First-principles data

rhombohedral Sc2SrSnO6 (space group R3), fixed Sc2CaSnO6 cell by DD-r²SCANH → calculated VBM–CBM gap 6.17 eV
rhombohedral GaAl3PSb3 (space group R3m) by PBEsol → K0 57 GPa
monoclinic Rb2Zn2OSe2 (space group C2/m) by r2SCAN → mean atomic volume 24.0 Å³ per atom
triclinic CaBr2Cl2 (space group P-1) by HSE06 → calculated VBM–CBM gap 3.56 eV
orthorhombic Sc3IrGa2AlGe2 (space group Amm2) by r2SCAN → EPC constant λ 0.268, electron mean free path (EMFP) at 300 K 8.361 nm
ZnNi2V2O8 (space group Cmce) by MACE-MPA-0 (machine-learned potential) → polycrystalline transverse sound velocity 3.471 km/s, θD^el 512.0 K
cubic magnesium telluride (space group F-43m) by LDA → mean atomic volume 33.1 Å³ per atom; vs observed: MgTe (P63mc): volume = 32.42 Å³/atom (diffraction)
triclinic HfTiS2Se2 (space group P1) by evGW0@r²SCAN → calculated VBM–CBM gap 0.96 eV